DFT results

We ran TASK on SnSe2 [I-42d] and found that its hole eff. mass (directional harmonic avg.) is 0.726 mₑ. We ran DFT-HSE06 on La₂Lu₂Si₂O [I4/mmm] and found that its calculated bandgap energy is 0.00 eV. We ran TPSS on VFeNiPt [P4/mmm] (m/n superlattice, m = 1, n = 1) (remark: doubtful) and found that its magnetic moment per atom is 0.21 μ_B/atom. We ran SevenNet-l3i5 (machine-learned potential) on Hg₂OTe [I-42d] (remark: doubtful: it relaxed to a cell whose proportions differ from the given one's by over 8%) and found that its atomic volume is 25.6 Å³ per atom. We ran r²SCAN+rVV10 on a two-dimensional structure of Te₂As₂S (parallel-stacked bilayer, Te on top of S) and found that its VBM depth below vacuum is 4.93 eV. When Cu₃Ru₃Ir₂ [P-6m2] (m/n superlattice, m = 1, n = 1) is calculated with DFT-PBEsol, the atomic volume is 13.0 Å³ per atom. We ran DFT (LDA) on MgVIrZn [F-43m] and found that its isotropic Poisson ratio (VRH) is 0.356, its longitudinal wave velocity of the polycrystalline aggregate is 5.014 km s⁻¹, its polycrystalline shear wave velocity is 2.369 km s⁻¹ and its Θ_D (elastic) is 331.9 K. When BaHOBr [P6₃mc] is calculated with optPBE-vdW, the atomic volume is 24.1 Å³ per atom. When HfVTe₄ [P-3m1] (m/n superlattice, m = 1, n = 1) is calculated with LDA+SOC, the density of states N(E) averaged over approximately E_F ± 0.4 eV is 0.669 states/eV per atom, the largest on-site spin moment is 1.357 μ_B and the maximum absolute site-resolved orbital moment m_orb is 0.033 μ_B. We ran LAK on scheelite zirconium germanate and found that its median energy of optical transitions is 9.094 eV. We ran MACE-MPA-0 (machine-learned potential) on BaEuZn4Si3Ge [Cm] (2 + 2 superlattice) and found that its bulk elastic modulus is 56 GPa. We ran PBEsol+DMFT on cesium manganese bromide [P6₃/mmc] (remark: not the ground state) and found that its highest long-lived on-site d-electron moment in the paramagnetic (PM) phase is 4.866 μ_B and its largest instantaneous d-shell moment m_inst is 4.880 μ_B. We ran DFT-PBEsol on Pd₄Au [Immm] and found that its calculated bandgap energy is 0.00 eV. We ran DFT-PBEsol on ZrTiMn₂Co₂ [Imm2] (m/n superlattice, m = 1, n = 1) and found that its enthalpy of formation is -0.31 eV per atom. When InBAl₄P₂Sb₄ [Pmm2] (m/n superlattice, m = 2, n = 2) is calculated with PET-OMat-S (machine-learned potential), the atomic volume is 25.7 Å³ per atom. We ran DFT-PBEsol on L12 TiPd₃ [Pm-3m] and found that its atomic volume is 14.4 Å³ per atom. Experimentally, it has a volume of 13.94 Å³/atom (diffraction). We ran GAM on indium nitride [P4₂/mnm] and found that its calculated bandgap energy is 0.00 eV. Experiment gives InN (phase not stated) a band gap of 0.7 eV (typical value). When YNi2B2C [I4/mmm] is calculated with DFT-r2SCAN, the density is 6.183 g/cm3, the mean nearest-neighbour (NN) spacing is 1.854 Å, the cell parameter a is 3.518 Å, the unit-cell edge length c is 10.41 Å and the average distance between Ni and its 4 nearest neighbours is 2.080 Å. Measurements on it find a = 3.53, c = 10.57 Å (body-centered tetragonal, single crystal, x-ray diffraction). When anatase-type zirconia is calculated with CHGNet 0.3.0 (machine-learned potential), the atomic volume is 14.9 Å³ per atom. Experimentally, ZrO2 (P21/c) has a volume of 11.70 Å³/atom (diffraction). When a two-dimensional structure of SnAt₂ is calculated with rVV10, the enthalpy of formation is -0.48 eV per atom. We ran DFT-PBEsol on CdHgS₂ [R-3m] and found that its atomic volume is 20.0 Å³ per atom. We ran DFT-PBEsol on PtAlIn [P4/nmm] (1 + 1 superlattice) and found that its density of states N(E) averaged over approximately E_F ± 0.4 eV is 0.381 states/eV per atom, its polycrystalline shear modulus in the Voigt-Reuss-Hill approximation is 34.37 GPa, its Young's modulus E in the Hill approximation is 94.24 GPa, its isotropic Poisson ratio (VRH) is 0.371, its longitudinal wave velocity of the polycrystalline aggregate is 4.161 km s⁻¹ and its polycrystalline shear wave velocity is 1.883 km s⁻¹. We ran MACE-MPA-0 (machine-learned potential) on Hf₄Cr₂ZnCd [Pmmm] (m/n superlattice, m = 2, n = 2) and found that its enthalpy of formation is -0.02 eV per atom. We ran DFT-PBEsol on cadmium diarsenide [I4₁22] and found that its calculated bandgap energy is 0.26 eV. Experiment gives CdAs2 (I4122) a band gap of 1.0 eV (approximate value, crystalline).